{"compound": "oxovanadium(V) phosphate (VPO5)", "space_group": "P4/nmm", "system": "two-dimensional structure, 1L nanosheet", "method": "HISS", "theoretical smallest direct gap [eV]": 4.431, "hole mass (harmonic mean over directions) [m_e]": 1.557}
{"compound": "ordered In0.4Ga0.6Sb (100)", "space_group": "I-4m2", "system": "t_film = 8.9 Å", "method": "r²SCAN+rVV10", "ionization potential [eV]": 4.71}
{"compound": "Zr4GeP2", "space_group": "P2_1/m", "system": "neutral P monovacancy (V_{P}), 28-atom simulation cell, with respect to the elemental phases", "method": "DFT-PBEsol", "defect formation energy [eV]": 3.72}
{"compound": "CdAlSbSe", "space_group": "R3m", "system": "(11-20) surface, 10.8 Å film", "method": "mBEEF", "ionization potential [eV]": 5.62}
{"compound": "Ni6SnSe2", "space_group": "I4mm", "system": "(100) surface, 3.6 Å film", "method": "DFT (r2SCAN)", "surface energy [J/m²]": 1.28}
{"compound": "MgSc3In2", "space_group": "P-3m1", "method": "PET-OMAD-S (machine-learned potential)", "elastic constant C44 [GPa]": 24.50, "Poisson's ratio (Hill average)": 0.313, "longitudinal speed of sound in a polycrystal [km/s]": 4.461, "transverse speed of sound in a polycrystal [km/s]": 2.329, "elastic Debye temperature [K]": 278.2}
{"compound": "α-CTa2", "space_group": "P-3m1", "experimental value": "volume = 13.77 Å³/atom (293 K, diffraction)", "method": "DFT (r2SCAN)", "volume [Å³ per atom]": 13.8}
{"compound": "Ca2RhF8 (001)", "space_group": "C2/m", "system": "t_film = 4.2 Å", "method": "HSE12s", "largest spin moment on one atom [μB]": 0.710}
{"compound": "NiAlCu3", "space_group": "Cm", "method": "HISS", "theoretical band gap [eV]": 0.00}
{"compound": "PbB2Se4 (100)", "space_group": "I422", "system": "t_film = 11.1 Å", "method": "MACE-MPA-0 (machine-learned potential)", "surface energy [J/m²]": 0.21}
{"compound": "MoCrC (11-20)", "space_group": "P3m1", "system": "t_film = 7.3 Å", "method": "DFT-PBEsol", "work function [eV]": 4.15}
{"compound": "Ta3Al", "system": "(010)-oriented film, ~10 Å thick, indexed on the ordered crystal's axes", "method": "HSE12", "theoretical band gap [eV]": 0.00}
{"compound": "TaW4Mo (001)", "space_group": "P2_1/m", "system": "t_film = 15.5 Å", "method": "DFT (LDA)", "work function [eV]": 4.18}
{"compound": "ScPd6PbGe", "space_group": "P-6", "method": "WC", "energy of formation [eV per atom]": -0.50}
{"compound": "Nb7Au", "space_group": "P4/mmm", "method": "hybrid DFT (HSE06)", "density of states within about 0.4 eV of the Fermi level [states/eV per atom]": 0.671}
{"compound": "NbNi2", "space_group": "Cmcm", "method": "MACE-MPA-0 (machine-learned potential)", "remark": "without LO-TO splitting", "top optical phonon [cm⁻¹]": 226}
{"compound": "BaAl2Ga2O7", "space_group": "P6_3/m", "method": "DFT-PBEsol", "hole mass (harmonic mean over directions) [m_e]": 2.231, "shear modulus (Hill average) [GPa]": 74.10, "Young's modulus (Hill average) [GPa]": 191.3, "elastic constant C11 [GPa]": 249.2, "elastic constant C12 [GPa]": 120.5, "elastic constant C13 [GPa]": 84.05}
{"compound": "Cu3NiSe4", "space_group": "P-43m", "method": "DFT-PBEsol", "energy of formation [eV per atom]": -0.12}
{"compound": "ZrCo5", "space_group": "F-43m", "system": "Ni substituting for Co (16-fold site), 1 in 20", "method": "DFT-PBEsol", "substitution energy [eV]": -0.10}
{"compound": "KBaBi", "space_group": "P6_3/mmc", "method": "DFT (r2SCAN)", "volume [Å³ per atom]": 41.0}
{"compound": "ZnAl4GeN6", "space_group": "Cm", "method": "r²SCANh", "theoretical widest gap near the Fermi level [eV]": 4.245, "theoretical gap between filled and empty levels [eV]": 4.245}
{"compound": "dimagnesium tricarbide (Mg2C3)", "space_group": "C2/m", "system": "(100) surface plane, t_film = 4.7 Å", "method": "hybrid DFT (HSE06)", "theoretical smallest direct gap [eV]": 2.546}
{"compound": "Ti2InN MAX phase", "system": "Fe at the Ti position (Fe_{Ti}), 1 in every 16 substituted", "method": "DFT (r2SCAN)", "lattice constant a [Å]": 3.083, "lattice constant c [Å]": 13.90, "mean distance from the doped site to its 3 nearest neighbours [Å]": 2.140, "change in volume per atom [%]": -0.010}
{"compound": "Ga5Al3Sb8", "space_group": "Cm", "system": "Se substituting for Sb (site 2 of 8), 1 in 24", "method": "DFT (LDA)", "theoretical gap between filled and empty levels [eV]": 0.000}